DFT results

At the PET-OMat-S (machine-learned potential) level, a sheet of InGaSe2 (remark: without LO-TO splitting) shows an ω_max(Γ) of 253 cm⁻¹. According to PBE+D3(BJ), PtTe (R-3m) (+2% biaxial strain in the (0001) plane) has a cell volume per atom of 22.7 Å³ per atom. In the lab, unstrained PtTe (R-3m) shows a volume of 22.65 Å³/atom (diffraction).